DFT results

Task: estimate the PET-OMat-S (machine-learned potential) result for tetragonal Sc2LaNi (P4mm, no. 99).
Answer: elastic stiffness c44 10.35 GPa, Hill-averaged Poisson ratio 0.379, polycrystalline P-wave velocity 3.697 km/s, S-wave velocity of the polycrystalline material 1.633 km/s and Debye temperature ΘD from the average sound velocity 191.8 K

Q: What does HISS give for cubic Fe3In (Pm-3m, no. 221)?
A: The calculated bandgap energy is 0.00 eV.

Task: estimate the HSE06 result for orthorhombic CsAg2Cl3 (Immm, no. 71).
Answer: calculated minimum direct energy gap 3.679 eV

Q: What does r²SCAN+SOC give for Nb3Sc2Zn (P4/mmm)?
A: The formation energy is 0.08 eV atom⁻¹.

Task: estimate the HSE12s result for cubic FeSi (Pm-3m, no. 221) (+2% biaxial strain in (110), no Poisson relaxation) (remark: doubtful: the average over energy may be far from the value at the Fermi level itself, and can even change the other way).
Answer: DOS near EF (about ±0.2 eV) 0.056 states/eV per atom

Q: What does TPSSh give for monoclinic Sn3Pb3S2Se4 (C2, no. 5) (-1% isotropic strain within the (010) plane) (remark: doubtful: the run may have ended in a false, metastable or unconverged electronic or spin state)?
A: The calculated minimum direct energy gap is 0.233 eV.

Q: What does PBEsol give for tetragonal LaTi2Mn3 (P4/mmm, no. 123)?
A: The DOS near EF (about ±0.2 eV) is 1.148 states/eV per atom, the spin polarization around the Fermi energy is -36.25 %, the G_VRH is 33.05 GPa, the modulus of elasticity (Hill average) is 88.21 GPa, the elastic stiffness c11 is 174.3 GPa and the elastic stiffness c12 is 66.27 GPa.

Task: estimate the r2SCAN result for monoclinic Cd2Hg3STe4 (Cm, no. 8).
Answer: lattice parameter a 23.68 Å, length of lattice vector b 4.559 Å, unit-cell edge length c 6.403 Å, calculated density 6.830 g/cm^3, average distance from each atom to its closest neighbor 2.723 Å and β angle of the conventional unit cell 105.6 degrees

Q: What does PET-OMat-S (machine-learned potential) give for tetragonal Rh2ZnIn (P4/mmm, no. 123) (-2% isotropic strain within the (110) plane)?
A: The wavenumber of the lowest-lying optical phonon at the Brillouin zone centre (negative if imaginary) is 117.2 cm⁻¹.

Q: What does TM give for orthorhombic NiB (Cmcm, no. 63) (-3% strain applied along the [010] axis)?
A: The volume per atom is 7.8 Å3/atom.
In experiments on unstrained NiB (Cmcm), the volume is 8.02 Å³/atom (diffraction).

Q: What does PET-OMAD-S (machine-learned potential) give for Ge9C (R3m) (-0.8% uniaxial strain along [0001]) (remark: without LO-TO splitting)?
A: The highest phonon wavenumber at q = 0 (without LO–TO splitting) is 616 cm⁻¹.

Task: estimate the r2SCAN result for ZrSi4C5 (P3m1).
Answer: volume per atom 11.5 Å3/atom

Task: estimate the HSE06 result for rhombohedral CsRbSn2O3 (R-3m, no. 166) (under 1.5 GPa).
Answer: calculated bandgap energy 1.62 eV

Q: What does r²SCAN+D3(BJ)-ATM give for tetragonal ScTaO4 (I4_1/a, no. 88)?
A: The formation energy is -3.46 eV atom⁻¹.

Q: What does PET-OMat-S+D3(BJ) (machine-learned potential) give for ScSi2NbO8 (I-4)?
A: The wavenumber of the lowest-lying optical phonon at the Brillouin zone centre (negative if imaginary) is 213.2 cm⁻¹, the lattice thermal conductivity (κxx + κyy + κzz)/3 at room temperature is 11.37 W/mK, the κph(300 K) perpendicular to the c axis is 13.45 W/mK, the phonon thermal conductivity along the c-axis at room temperature is 7.199 W/mK and the average κL at room temperature (isotopically pure) is 11.39 W/mK.

Task: estimate the r²SCAN+SOC result for trigonal CuAsS (P-3m1, no. 164) (-2.4% isotropic strain within the (10-10) plane).
Answer: calculated bandgap energy 0.00 eV

Q: What does rev-vdW-DF2 give for VNb2W3 (P4/mmm)?
A: The calculated bandgap energy is 0.00 eV.

Task: estimate the r2SCAN result for trigonal Ta6CN2 (P312, no. 149).
Answer: volume per atom 13.4 Å3/atom

Task: estimate the r²SCAN-L result for TiMo2Pt2Al3 (P4mm).
Answer: DOS near EF (about ±0.2 eV) 0.537 states/eV per atom

Q: What does MACE-MPA-0+D3(BJ) (machine-learned potential) give for monoclinic Rb2BaCd2O4 (C2/m, no. 12)?
A: The G_VRH is 19.90 GPa, the modulus of elasticity (Hill average) is 51.56 GPa, the Hill-averaged Poisson ratio is 0.295, the polycrystalline P-wave velocity is 3.661 km/s, the S-wave velocity of the polycrystalline material is 1.973 km/s and the Debye temperature ΘD from the average sound velocity is 235.7 K.

Q: What does PBEsol give for trigonal La3SeS2 (P-3m1, no. 164)?
A: The wavenumber of the lowest-lying optical phonon at the Brillouin zone centre (negative if imaginary) is 92.57 cm⁻¹, the ab-plane electron-phonon resistivity at room temperature is 19.38 μΩ-cm, the phonon-limited resistivity along the c axis at room temperature is 18.76 μΩ-cm, the total EPC strength λ is 0.347 and the 300 K electron mean free path is 7.535 nm.

Task: estimate the LDA+U result for PdO2 (R-3m) (on the lattice of NiO2) (remark: doubtful: it relaxed to a cell whose proportions differ from the given one's by over 8%).
Answer: wavenumber of the lowest-lying optical phonon at the Brillouin zone centre (negative if imaginary) 554.9 cm⁻¹

Task: estimate the PET-OMat-S (machine-learned potential) result for InGaNAs (Pmc21).
Answer: Debye temperature ΘD from the average sound velocity 308.4 K

Task: estimate the HSE06 result for ScAlN2 (R3m) (at 12 GPa).
Answer: calculated bandgap energy 4.24 eV

Q: What does HSEsol give for cubic CaYCuZn (F-43m, no. 216)?
A: The elastic stiffness c44 is 33.47 GPa, the Hill-averaged Poisson ratio is 0.271, the polycrystalline P-wave velocity is 4.340 km/s, the S-wave velocity of the polycrystalline material is 2.431 km/s and the Debye temperature ΘD from the average sound velocity is 287.5 K.

Task: estimate the HSE06 result for orthorhombic Zr2TaN3 (Immm, no. 71) (lattice parameters set to Zr2VN3 values).
Answer: DOS near EF (about ±0.2 eV) 0.292 states/eV per atom

Task: estimate the PBEsol result for monoclinic CaAsPN4 (Cc, no. 9).
Answer: compression modulus 82 GPa

Q: What does r²SCAN+D4 give for Ga6N4PAs (P3m1)?
A: The formation energy is -0.35 eV atom⁻¹.

Q: What does r2SCAN give for rhombohedral SrCO3 (R3m, no. 160) (-0.75% isotropic strain within the (11-20) plane)?
A: The volume per atom is 12.7 Å3/atom.
In experiments on unstrained SrCO3 (Pnma), the volume is 12.95 Å³/atom (diffraction).

Task: estimate the HISS result for tetragonal MgCu2Ga (P4/mmm, no. 123) ([100], [001] shear strain component = +2.4%).
Answer: calculated bandgap energy 0.00 eV

Q: What does rVV10 give for orthorhombic GeS2 (Ibam, no. 72) (lattice parameters set to SiS2 values)?
A: The calculated bandgap energy is 1.31 eV.
As measured, unstrained GeS2 (amorphous) has an optical gap of 3.07 eV (298 K, Tauc gap).

Task: estimate the evGW0@r²SCAN result for monoclinic Rb2SBr4I2 (C2/m, no. 12).
Answer: calculated minimum direct energy gap 2.726 eV